Computed values

W4Se3STe4 (space group Cm) / r²SCAN+D3(BJ) (remark: doubtful) / effective mass of electrons: 0.57 m_0
BiYRa2O6 (space group C2/m) / DFT-LDA (remark: doubtful: it includes the strain energy of another functional's geometry) / formation energy per atom: -2.78 eV atom⁻¹
YSi2 (space group P6/mmm), +2.4% shear strain between [0001] and [1-100] / r²SCAN / ⟨dNN⟩: 2.586 Å / shortest Y–X distance (X in the first shell): 3.049 Å / longest Y bond length in the first coordination shell: 3.122 Å
Sn2GeSi (space group I-42d) / vdW-DF-cx / computed band gap Eg: 0.00 eV
Bi2Sb2SeSTe4 (space group P2/m) / HSE06+D3(BJ) (remark: doubtful: it includes the strain energy of another functional's geometry) / enthalpy of mixing ΔH_mix from the P2/m end members BiSbSeTe2 and BiSbSTe2: 4.030 meV atom⁻¹
RuPSe (space group P2_1/c) / r²SCAN / Debye temperature (elastic): 517.2 K
RuLuRbH6 (space group F-43m) / GGA-PBEsol / lowest zone-centre optic mode frequency (negative when imaginary): 26.56 cm-1 / average electronic part of the relative permittivity: 5.538 / long-wavelength index of refraction (isotropic average): 2.353 / optical anisotropy Δn (ne − no): 0.000
Ca2HfTiSb4 (space group P2/m) / HSE (remark: without LO-TO splitting) / highest phonon wavenumber at q = 0 (without LO–TO splitting): 221 cm-1
AlZnLa (space group P-6m2) / r²SCAN / basal-plane resistivity scaling figure of merit (ρ0λ): 20.10 10⁻¹⁶ Ω m² / ρ0λ along c: 10.28 10⁻¹⁶ Ω m²
ZrRb2Cl6 (space group R-3) / GGA-PBEsol (remark: without LO-TO splitting) / highest phonon wavenumber at q = 0 (without LO–TO splitting): 324 cm-1
Pt2Si (space group I4/mmm), +5.4% shear strain between [110] and [001] / HSE / lowest zone-centre optic mode frequency (negative when imaginary): 139.8 cm-1
Au2InAsSe4 (space group P1) / GGA-PBEsol / lowest zone-centre optic mode frequency (negative when imaginary): 25.99 cm-1
Rh2Cr (space group P6_3/mmc) / GGA-PBEsol / cell volume per atom: 12.8 A^3/atom
AgNi2VS4 (space group P-42m), +1.2% uniaxial strain along [110] / r²SCAN / total magnetic moment per atom: 0.25 μ_B/atom
Zr2S (space group P6_3/mmc) / r²SCAN (remark: without LO-TO splitting) / highest phonon wavenumber at q = 0 (without LO–TO splitting): 318 cm-1
cubic perovskite TaKO3, +1.2% shear strain between [001] and [110] / HSEsol (remark: without LO-TO splitting) / highest phonon wavenumber at q = 0 (without LO–TO splitting): 553 cm-1 [lab value: unstrained TaKO3 (Pm-3m): highest zone-centre phonon = 546 cm⁻¹ (single crystal, 300 K, hyper-Raman scattering)]
Al6Fe3Ti2Hf (space group Imm2) / AM05 / formation energy per atom: -0.37 eV atom⁻¹
ZrSiC2 (space group P3m1), at 5 GPa / r²SCAN / change in cell volume: -2.828 %
CdPb4S5 (space group R-3m), on the lattice of Pb4CdSe5 / GW (G0W0@PBE) / computed minimum direct energy gap: 0.986 eV
SbAs3O4F4 (space group P1) / RS-DDH / computed band gap Eg: 5.90 eV
HgAu2GeTeSSe2 (space group P1) / r²SCAN (remark: doubtful: it relaxed to a cell whose proportions differ from the given one's by over 8%) / formation energy per atom: -0.13 eV atom⁻¹
c-BP, -2.4% uniaxial strain along [001] / GFN1-xTB (tight binding) / total energy per atom referenced to zero strain: 5.627 meV atom⁻¹ / σ_uniaxial (tensile > 0): -6.226 GPa
CdGePSb (space group I212121) / r²SCAN / formation energy per atom: -0.04 eV atom⁻¹
AgBaSeF (space group P4/nmm), +3% uniaxial strain along [100], other dimensions held / M06-SX / computed minimum direct energy gap: 2.237 eV
Sn2TaZrS8 (space group C2/m) / GGA-PBEsol / Debye temperature (elastic): 256.5 K
CuPdV2S4 (space group P-3m1) / PET-MAD-S 1.6 (machine-learned potential) / single-crystal elastic constant C44: 16.85 GPa / Poisson's ratio (Voigt–Reuss–Hill average): 0.320 / polycrystalline longitudinal elastic wave velocity vl: 5.698 km/s / transverse elastic wave velocity in the polycrystal: 2.933 km/s / Debye temperature (elastic): 388.1 K
CsLi2Sb (space group Fm-3m) / GGA-PBEsol / formation energy per atom: -0.37 eV atom⁻¹
Zn2Hg2MgSe5 (space group I-4m2) / r²SCAN / cell volume per atom: 26.0 A^3/atom
TaAlPb2O6 (space group Fm-3m), at 4.5 GPa / GGA-PBEsol / computed band gap Eg: 2.61 eV
ZnBeTeSe (space group Cc) / PBEsol+D3 / hole effective mass mh* harmonically averaged over directions: 0.271 m_0
Zn2SnGeO6 (space group R3) / HSE / computed minimum direct energy gap: 3.929 eV
LaYPd2Ga2 (space group P-3m1) / MACE-MPA-0 (machine-learned potential) / formation energy per atom: -0.86 eV atom⁻¹